First-principles data

Compound & Space group & System & measured & Functional & Remark & Work function [eV] \\
\hline
FeSe & P4/nmm & sheet, 1 layer & FeSe (P4/nmm): work function 5.05 eV (on the (001) face, by laser photoemission, on a cleaved crystal) & DFT (LDA) & doubtful & 4.6 \\
In$_{3}$AsSb$_{2}$(10-10) surface & P-3m1 & 10.6 Å thick film & - & DFT (r2SCAN) & - & 4.4 \\
θ-Al$_{2}$Cu(100) surface & - & 6.1 Å thick film & - & DFT (PBE) & - & 4.5 \\
tricopper silicide(100) surface & I4/mmm & 3.6 Å thick film & - & DFT (PBEsol) & - & 4.4 \\
NbMoSe$_{4}$ & Pmmn & sheet, layer count 4 & - & vdW-DF2 & - & 5.9 \\
MgNi$_{2}$O$_{3}$(10-10) surface & P-3m1 & 5.1 Å thick film & - & DFT (PBEsol) & - & 4.8 \\
MgAgAs-type LuNiSb(110) surface & - & 6.6 Å thick film & - & optB88-vdW & - & 4.1 \\
Y$_{2}$AlSi$_{2}$(100) surface & Immm & 4.1 Å thick film & - & DFT (PBE) & - & 3.5 \\
FeB-type zirconium monogermanide(001) surface & - & 10.8 Å thick film & - & DFT (LDA) & - & 4.1 \\
molybdenum digermanide(100) surface & Pnma & 9.5 Å thick film & - & DFT (LDA) & - & 5.0 \\
WSSe & R3m & sheet, layer count 4 & - & PBE+D3(BJ) & doubtful & 3.2 \\
iron monoboride & - & (010) film, thickness ~7 Å, Mn replacing the outermost Fe atoms & - & DFT (PBE) & - & 4.6 \\